Calculated properties

According to PBE+D3(BJ), rhombohedral InLiH$_{2}$F$_{2}$ in R3m (same cell size and shape as YLiH$_{2}$F$_{2}$) has a computed minimum direct energy gap of 2.850 eV. According to GW (G₀W₀@PBE), AlN in F-43m (-1% uniaxial strain along [001]) has a computed minimum direct energy gap of 5.407 eV. In the lab, AlN (F-43m) shows a smallest direct gap of 5.93 eV (film, spectroscopic ellipsometry). According to PBE, tetragonal ordered Mg$_{0.6}$Zn$_{0.4}$Se in I4/mmm (at 20 GPa) has a computed minimum direct energy gap of 0.729 eV. According to PBEsol+U, orthorhombic Li$_{2}$NiO$_{2}$ has a computed minimum direct energy gap of 2.987 eV. At the PBEsol level, monoclinic Au$_{2}$BiSbSe$_{4}$ in Cc (same cell size and shape as Au$_{2}$BiSbS$_{4}$) shows a computed minimum direct energy gap of 0.988 eV. At the PBE0 level, wurtzite gallium monophosphide in P6$_{3}$mc (+1.8% shear, axes [0001] and [11-20]) shows a computed minimum direct energy gap of 2.882 eV. When GaP (wurtzite, P63mc) is measured, the band gap is 2.13 eV (nanostructure, 4 K). At the HSE06 level, CsLiO in Cmcm shows a computed minimum direct energy gap of 2.836 eV. According to HSEsol, hexagonal TiSiC$_{2}$ in P6$_{3}$mc has a computed minimum direct energy gap of 1.637 eV.